Compound, Symmetry, Case, Method, Remark, Calculated Eg [eV], expt.
OsRuAs4, P2/m, "(110) surface, 8.0 Å film", HSE06, -, 0.00, -
SiO₂ (silicon dioxide), P2₁, "(100) slab, 4.4 Å film", HSE06@PBE, -, 7.36, "bulk SiO2 (amorphous, fused silica): band gap = 9.0 eV (298 K)"
ordered Na₀.₅Li₀.₅Ga₄, C2/m, "(010) slab, 6.3 Å film", PBEsol, -, 0.00, -
Mg2Cd4Te5S, Cm, -, PBE0@PBE, -, 2.46, -
zircon-type ScPO4, I41/amd, -, PBE0, -, 7.45, band gap = 7.2 eV
SnBiSbTe4, R3m, "sheet, 1 layer", LDA, -, 0.68, -
Sn₃Si₈Ge, P31m, -, r2SCAN, doubtful: the gap is so narrow that the bands may be crossed or inverted, 0.03, -
Ga₃AsSb₂, I4̄m2, "(100) slab, 8.5 Å film", PBEsol+D3(BJ), -, 0.51, -
HfGeN2O, Cc, "(010) surface, 6.2 Å film", TPSS, -, 2.08, -
wurtzite gallium(III) phosphide, P6₃mc, "(101̄0) slab, 13.3 Å film", HSE06@PBE, -, 2.01, "GaP (P63mc): band gap = 2.19 eV (nanostructure, film, 10 K, photoluminescence excitation)"
SnC (tin carbide), P3m1, "(112̄0) slab, 7.1 Å film", LDA, -, 0.00, -
WCr2P3, P-6m2, "(11-20) surface, 9.3 Å film", PBE, doubtful, 0.00, -
CsRbI2, R-3m, "(11-20) surface, 8.1 Å film", PBE, -, 3.19, -
BiSbSTe₂, R3m, "2D sheet, 2 layers", HSE03, -, 0.69, -
AuLiO, I4/mmm, "(100) slab, 9.2 Å film", HSE06+D3(BJ)-ATM, -, 0.00, -
TiSn4S10, C2/m, -, PBE+D3(BJ), -, 0.38, -